Calculated properties

WC gives a Cu dopant on a Si site (6-fold site) in Ni$_{12}$Zr$_2$Si$_7$ in P-3 (substituted fraction x = 1/14) (remark: doubtful: the average over energy may be far from the value at the Fermi level itself, and can even change the other way) a density of states within about 0.4 eV of the Fermi level of 0.566 states/eV per atom.
r2SCAN predicts that CuBa$_2$O$_4$ in I4/mmm (remark: doubtful: the average over energy may be far from the value at the Fermi level itself, and can even change the other way) has a density of states within about 0.4 eV of the Fermi level of 0.538 states/eV per atom.
HSE06+D3(BJ) gives an I dopant on a Te site (3-fold site) in In$_3$Te$_4$ in R-3m (substituted fraction x = 1/16) a density of states within about 0.4 eV of the Fermi level of 0.197 states/eV per atom.
r2SCAN predicts that a Ge dopant on a Cr site in Cr$_2$NiTe$_4$ in I4$_1$/amd (substituted fraction x = 1/8) (remark: doubtful) has a density of states within about 0.4 eV of the Fermi level of 0.534 states/eV per atom, a spin polarisation near the Fermi level of 33.67 %, a net spin moment of the cell of 16.34 μB and a largest spin moment on one atom of 3.228 μB.
rMS-RPBEl predicts that A15 AuTa$_3$ has a density of states within about 0.4 eV of the Fermi level of 1.105 states/eV per atom.
HSE06 gives Pd substituting for Si in TaSi2 in P3212 (1 in 18) a density of states within about 0.4 eV of the Fermi level of 0.238 states/eV per atom.
LDA gives Ta2Si in I4/mcm a density of states within about 0.4 eV of the Fermi level of 0.604 states/eV per atom.
BEEF-vdW gives a Cd dopant on a Ga site (next to 12 Fe) in Ga$_3$Fe$_7$ in P-1 (substituted fraction x = 1/9) a density of states within about 0.4 eV of the Fermi level of 0.678 states/eV per atom, a spin polarisation near the Fermi level of -41.96 %, a net spin moment of the cell of 46.84 μB and a largest spin moment on one atom of 2.374 μB.
r²SCAN+SOC gives a neutral Al vacancy in Zr3Ir2RhAl3 in P31m (27-atom cell) a density of states within about 0.4 eV of the Fermi level of 0.545 states/eV per atom.
r2SCAN predicts that a Cu dopant on an Au site (next to 4 Ag and 8 Au) in Ag$_4$Au$_5$ in I4/mmm (substituted fraction x = 1/15) has a density of states within about 0.4 eV of the Fermi level of 0.271 states/eV per atom.
r2SCAN gives Se substituting for P (site 1 of 2) in LaYIr2P2O2 in P4mm (1 in 8) a density of states within about 0.4 eV of the Fermi level of 0.215 states/eV per atom.
PBEsol gives a F dopant on an O site in anti-ThCr2Si2-type BiGd$_2$O$_2$ (10% F doping) a density of states within about 0.4 eV of the Fermi level of 0.313 states/eV per atom, a spin polarisation near the Fermi level of -59.12 %, a net spin moment of the cell of 69.65 μB and a largest spin moment on one atom of 6.825 μB.
HSE06 gives a neutral Ga-on-Mg antisite (site 4 of 5) in Mg14GaSn in P4/mmm (32-atom cell) a density of states within about 0.4 eV of the Fermi level of 0.365 states/eV per atom.
r2SCAN predicts that CoIr$_2$Ti$_4$ in R-3m has a density of states within about 0.4 eV of the Fermi level of 0.691 states/eV per atom, a spin polarisation near the Fermi level of 26.80 % and a largest spin moment on one atom of 1.471 μB.
PBEsol gives Mn2IrPtSn2 in P-4m2 a density of states within about 0.4 eV of the Fermi level of 0.752 states/eV per atom, a spin polarisation near the Fermi level of -21.81 %, a shear modulus (Hill average) of 29.76 GPa, a Young's modulus (Hill average) of 82.60 GPa, a largest spin moment on one atom of 3.545 μB and a Poisson's ratio (Hill average) of 0.388. In the lab, MnPt0.5Ir0.5Sn (alloy, cubic half-Heusler, F-43m) shows an ordered moment of 3.17 μB (for Mn, 2 K, powder neutron diffraction).
HSE03 gives Rh$_4$ScLa$_2$Si$_3$ in C222 a density of states within about 0.4 eV of the Fermi level of 0.464 states/eV per atom.
HSEsol gives neutral H in an interstitial position in V$_5$TiSb$_2$ in P-4m2 (supercell of 32 atoms) a density of states within about 0.4 eV of the Fermi level of 0.547 states/eV per atom.
HSE06 gives a neutral Sb-on-Ga antisite (site 1 of 2) in GaInSb$_2$ in R3m (supercell of 32 atoms) a density of states within about 0.4 eV of the Fermi level of 0.118 states/eV per atom.
HISS gives an Ag dopant on an Ir site (next to 12 Ir) in Ir$_7$Nb in Fm-3m (substituted fraction x = 1/28) a density of states within about 0.4 eV of the Fermi level of 0.448 states/eV per atom.
HSE06 predicts that a neutral Nb interstitial in Nb10Si6C in P-31m (34-atom cell) has a density of states within about 0.4 eV of the Fermi level of 0.389 states/eV per atom.
BEEF-vdW gives P substituting for C in V4AgGaC2 in P-6m2 (1 in 8) a density of states within about 0.4 eV of the Fermi level of 0.712 states/eV per atom.
HSE06 gives a Ga dopant on a Ru site in orthorhombic ruthenium diboride (substituted fraction x = 1/8) a density of states within about 0.4 eV of the Fermi level of 0.166 states/eV per atom.
MVS gives Cd substituting for Hg in HgGeSe in P3m1 (1 in 9) a density of states within about 0.4 eV of the Fermi level of 0.214 states/eV per atom.
r2SCAN gives a neutral Y-on-Zn antisite in ZnRhY in P31m (supercell of 27 atoms) a density of states within about 0.4 eV of the Fermi level of 0.517 states/eV per atom.
HSE06 gives a neutral Ga monovacancy (site 2 of 2) in Ga$_3$Sc$_9$O$_2$ in P-3m1 (supercell of 28 atoms) a density of states within about 0.4 eV of the Fermi level of 0.728 states/eV per atom.
r²SCAN+D3(BJ) predicts that Sn substituting for Ti in L12 TiPt3 in Pm-3m (25% Sn) has a density of states within about 0.4 eV of the Fermi level of 0.445 states/eV per atom.
r²SCAN+rVV10 predicts that Cr$_3$N in P312 has a density of states within about 0.4 eV of the Fermi level of 0.956 states/eV per atom.
MS-B86bl predicts that a Mg dopant on a Sc site (site 2 of 3) in Zn$_4$Sc$_3$La in P4/mmm (substituted fraction x = 1/12) has a density of states within about 0.4 eV of the Fermi level of 0.818 states/eV per atom.
r2SCAN predicts that a Cl dopant on a Te site (site 1 of 2) in Sc$_6$As$_2$Te$_3$Se in P-1 (substituted fraction x = 1/9) has a density of states within about 0.4 eV of the Fermi level of 0.512 states/eV per atom.
AM05 gives Cr$_2$NbBa$_3$O$_9$ in P-3m1 a density of states within about 0.4 eV of the Fermi level of 0.366 states/eV per atom and a largest spin moment on one atom of 2.092 μB.
AM05 predicts that Sr2Rh4BiSb3 in C222 has a density of states within about 0.4 eV of the Fermi level of 0.670 states/eV per atom.
r²SCAN+rVV10 gives Fe$_2$Zr$_2$Sc$_2$SiGe$_3$ in Cm a density of states within about 0.4 eV of the Fermi level of 0.633 states/eV per atom and an energy of mixing from ScZrFeGe2 and ScZrFeSi2 in the C2/m structure of -19.52 meV/atom.